* orthorhombic SnAgSb₂ (Cmmm, No. 65): HISS (remark: doubtful) electronic DOS in a window of about ±0.2 eV centered on the Fermi energy 0.377 states/eV per atom
* triclinic BiLi₂RbBr₃Cl₃ (P1, No. 1), +0.5% (100) biaxial strain: r²SCAN minimum optical phonon frequency ω_min at the Γ point (imaginary modes negative) 37.40 cm-1, ε∞ (isotropic average) 2.915, directionally averaged long-wavelength refractive index 1.707
* trigonal AlB₂P₃ (P3m1, No. 156), at p = 10 GPa: PBEsol atomic volume 13.1 Å³/atom
* hexagonal AuTi₆As₂ (P-62m, No. 189): HSE06 formation energy -0.69 eV/atom
* monoclinic Sc₂Br₄ICl (Cm, No. 8): r2SCAN+rVV10 formation energy -2.17 eV/atom
* tetragonal Ag₃Ti₅ (P-4m2, No. 115): r²SCAN crystal density 6.924 g/cm³, average nearest-neighbour interatomic distance 2.612 Å, a-axis length 5.049 Å, c-axis length 5.296 Å, first-shell ⟨d⟩ at the Ag site 2.908 Å
* Hf3ZrC4 (I4/mmm): r²SCAN crystal density 11.08 g/cm³, average nearest-neighbour interatomic distance 2.324 Å, a-axis length 4.658 Å, c-axis length 9.318 Å, avg. NN distance at the Zr site (6 neighbors) 2.334 Å
* tetragonal LaKF₄ (P4/mmm, No. 123), with the lattice vectors of RbLaF₄: AM05 calculated minimum direct band gap 6.398 eV
* ScMo5 (Cmmm): r²SCAN electronic DOS in a window of about ±0.2 eV centered on the Fermi energy 0.551 states/eV per atom, orientationally averaged unscreened plasma frequency 5.662 eV, ρ × λ (directional average) 10.01 10⁻¹⁶ Ω m²
* Mg2Si (P4/nmm): r²SCAN atomic volume 19.8 Å³/atom; vs observed: Mg2Si (Fm-3m): volume = 21.22 Å³/atom (diffraction)
* trigonal CrTi₂N (P-3m1, No. 164): PBEsol+SOC electronic DOS in a window of about ±0.4 eV centered on the Fermi energy 0.809 states/eV per atom, largest atomic spin magnetic moment 1.788 Bohr magnetons, maximum absolute site-resolved orbital moment m_orb 0.009 Bohr magnetons
* MgNb2S6 (C2/m): PBEsol minimum optical phonon frequency ω_min at the Γ point (imaginary modes negative) 63.83 cm-1
* cubic CaZrF6 (Fm-3m): r2SCAN-L formation energy -3.95 eV/atom
* In5GaS8 (I-4): PET-OMAD-S (machine-learned potential) atomic volume 23.1 Å³/atom
* BaSiClF5 (I4mm): PET-MAD-S 1.6+D3(BJ) (machine-learned potential) (remark: doubtful: the cell and its end members may not have kept one structure) ΔH_mix relative to BaSiF₆ (Fm-3m) and BaSiCl₆ (Fm-3m) -22.31 meV/atom
* tetragonal GaInCa₂N₂ (P4mm, No. 99), at p = 9 GPa: vdW-DF3-opt1 atomic volume 15.3 Å³/atom
* rhombohedral NbSe₂H (R3m, No. 160): PET-MAD-S 1.6+D3(BJ) (machine-learned potential) elastic constant C44 8.93 GPa, νH 0.236
* monoclinic Sr₂Ra₄Se₅S (C2/m, No. 12): PBEsol (remark: doubtful) harmonic average of the effective mass of holes over crystal directions 0.455 m_e
* orthorhombic AlBa₂Si₃ (Imm2, No. 44): r²SCAN formation energy -0.37 eV/atom
* rhombohedral ScBiSbInO₆ (R3, No. 146): r²SCAN calculated minimum direct band gap 3.624 eV
* monoclinic Pb₂YSbO₆ (C2/m, No. 12), [001]–[010] shear strain: +4.5%: PBEsol minimum optical phonon frequency ω_min at the Γ point (imaginary modes negative) -39.84 cm-1
* tetragonal MgBaSi (P4/nmm, No. 129): LAK electronic DOS in a window of about ±0.2 eV centered on the Fermi energy 0.076 states/eV per atom
* rhombohedral InSe, at p = 2 GPa: r2SCAN+D3(BJ) calculated minimum direct band gap 0.858 eV; vs observed: InSe (rhombohedral, R3m) at ambient pressure: smallest direct gap = 1.35 eV
* rhombohedral In₆CuCo₂Pd₃ (R-3, No. 148): PBEsol atomic volume 18.6 Å³/atom
* orthorhombic Lu₂S₂Te (Immm, No. 71): PET-OMat-S (machine-learned potential) atomic volume 28.4 Å³/atom
* hexagonal GaCuBa (P-6m2, No. 187): HSE06 (remark: without LO-TO splitting) top zone-centre optical mode 144 cm-1
* MgPt2Ga (P4/mmm): PET-MAD-S 1.6 (machine-learned potential) elastic constant C44 57.42 GPa, νH 0.335, longitudinal wave speed cL in a polycrystal 4.164 km/s, S-wave velocity of the polycrystalline material 2.073 km/s, θD from the mean sound velocity 280.8 K
* GaAl2P3 (Imm2), +2% uniaxial strain along [100], other dimensions held: PBEsol+D3(BJ) calculated energy band gap 1.39 eV
* rhombohedral GaGeAs (R-3m, No. 166), with the lattice vectors of GaGeSb: PBEsol+D3(BJ) electronic DOS in a window of about ±0.2 eV centered on the Fermi energy 0.049 states/eV per atom
* trigonal In₄N₃P (P3m1, No. 156): HSE06 (remark: without LO-TO splitting) top zone-centre optical mode 571 cm-1
* HfNbN2 (Pmma): PBEsol atomic volume 10.9 Å³/atom
* orthorhombic Ni₈CoFeMn₂ (Fmmm, No. 69): r²SCAN (remark: not the ground state) calculated energy band gap 0.00 eV